{"formula": "zinc-blende aluminum arsenide", "experimental value": "longitudinal speed of sound = 5.7 km/s (approximate, derived from GaAs/AlAs superlattice line frequencies with elastic model, along growth axis, Raman folded acoustic phonons), Debye temperature = 417 K (cubic, 300 K)", "xc": "OFR2", "P-wave velocity [km s⁻¹]": 5.94, "transverse speed of sound [km s⁻¹]": 3.37, "θD [K]": 390}
{"formula": "hcp yttrium", "experimental value": "longitudinal speed of sound = 4.3 km/s, transverse speed of sound = 2.52 km/s, Debye temperature = 258 K (α, 0 K, from elastic constants)", "xc": "vdW-DF3-opt2", "P-wave velocity [km s⁻¹]": 3.96, "transverse speed of sound [km s⁻¹]": 2.21, "θD [K]": 230}
{"formula": "MgO (magnesium oxide)", "sg": "Fm-3m, cubic", "experimental value": "longitudinal speed of sound = 9.65 km/s (295 K, Voigt-Reuss-Hill average of measured elastic constants), transverse speed of sound = 6.014 km/s (rock salt, 300 K, Hill average of single-crystal constants, ultrasonic pulse), Debye temperature = 946 K (limit as T approaches 0 K)", "xc": "vdW-DF2", "P-wave velocity [km s⁻¹]": 9.40, "transverse speed of sound [km s⁻¹]": 5.82, "θD [K]": 885}
{"formula": "θ-Fe4Al13", "sg": "C2/m, monoclinic", "xc": "DFT-r2SCAN", "P-wave velocity [km s⁻¹]": 7.80, "transverse speed of sound [km s⁻¹]": 4.65, "θD [K]": 633}
{"formula": "hcp dysprosium", "experimental value": "longitudinal speed of sound = 2.96 km/s (298 K), transverse speed of sound = 1.733 km/s (293 K), Debye temperature = 182 K", "xc": "rev-vdW-DF2", "P-wave velocity [km s⁻¹]": 2.94, "transverse speed of sound [km s⁻¹]": 1.70, "θD [K]": 179}
{"formula": "Yb", "sg": "Fm-3m", "experimental value": "Yb (fcc, Fm-3m): longitudinal speed of sound = 1820 m/s; Yb (phase not stated): Debye temperature = 118 K (low-temperature limit)", "xc": "rVV10", "P-wave velocity [km s⁻¹]": 2.13, "transverse speed of sound [km s⁻¹]": 1.15, "θD [K]": 104}
{"formula": "fluorite-type LuH2", "sg": "Fm-3m", "experimental value": "Debye temperature = 361 K", "xc": "DFT-r2SCAN", "P-wave velocity [km s⁻¹]": 4.45, "transverse speed of sound [km s⁻¹]": 2.67, "θD [K]": 400}
{"formula": "LaAu2Ge2", "sg": "I4/mmm, tetragonal", "xc": "r2SCAN+D4", "P-wave velocity [km s⁻¹]": 3.78, "transverse speed of sound [km s⁻¹]": 1.89, "θD [K]": 229}
{"formula": "karelianite (vanadium sesquioxide)", "experimental value": "longitudinal speed of sound = 7.517 km/s (α-Al2O3 type (trigonal), single crystal, 273 K, Hill average, ultrasonic pulse), transverse speed of sound = 4.058 km/s (α-Al2O3 type (trigonal), single crystal, 273 K, Hill average, ultrasonic pulse), Debye temperature = 625.2 K (α-Al2O3 type (trigonal), single crystal, 298 K, from elastic constants, from Hill average moduli, ultrasonic pulse)", "xc": "SCAN", "P-wave velocity [km s⁻¹]": 8.40, "transverse speed of sound [km s⁻¹]": 4.50, "θD [K]": 693}
{"formula": "NaBrO3", "sg": "P213", "experimental value": "longitudinal speed of sound = 3.954 km/s (cubic, single crystal, 298 K, Hill average of single-crystal constants, adiabatic, ultrasonic pulse), transverse speed of sound = 2.235 km/s (cubic, single crystal, 298 K, Hill average of single-crystal constants, adiabatic, ultrasonic pulse), Debye temperature = 247 K", "xc": "MS2", "P-wave velocity [km s⁻¹]": 4.00, "transverse speed of sound [km s⁻¹]": 2.29, "θD [K]": 307}
{"formula": "AlB2-type manganese diboride", "sg": "P6/mmm, hexagonal", "experimental value": "Debye temperature = 630 K (calorimetric, low-temperature heat capacity)", "xc": "rVV10", "P-wave velocity [km s⁻¹]": 9.08, "transverse speed of sound [km s⁻¹]": 5.42, "θD [K]": 895}
{"formula": "AuIn2", "sg": "Fm-3m, cubic", "experimental value": "Debye temperature = 187 K", "xc": "DFT-PBE", "P-wave velocity [km s⁻¹]": 2.88, "transverse speed of sound [km s⁻¹]": 1.39, "θD [K]": 159}